First-principles data

HSE06 gives M-type HoTaO₄ (remark: 4f levels left out) a theoretical direct band gap of 5.91 eV.
r2SCAN predicts that GdZn₃ (Pm3̄m, No. 221) has a net spin moment of 0.0 Bohr magnetons per atom.
PBE predicts that CaSc₃O₅ (Cmcm, No. 63) has a density of 3.92 g/cc, an energy above the convex hull of competing phases of 10 meV per atom, a cohesive energy Ec of 6.60 eV per atom and a Fermi-level density of states of 0.26 per eV per atom.
r2SCAN predicts that ThTi₂O₆ (C2/c, No. 15) has a ΔHf of -3.6 eV per atom. In the lab, ThTi2O6 (C2/m) shows a formation enthalpy of -3097 kJ/mol (298 K, oxide melt drop solution calorimetry).
PBE predicts that Tl2WO4 (C2) has a ΔHf of -1.7 eV per atom. As measured, Tl2WO4 (phase not stated) has a formation enthalpy of -1159 kJ/mol (298 K).
r2SCAN gives BaInGa (P6₃/mmc, No. 194) a ΔHf of -0.6 eV per atom.
r²SCAN+rVV10 gives LaPdBi (F-43m) a B0 of 80 GPa.
HSE06 gives BeB₂O₄ (Iba2, No. 45) a theoretical band gap Eg of 8.7 eV.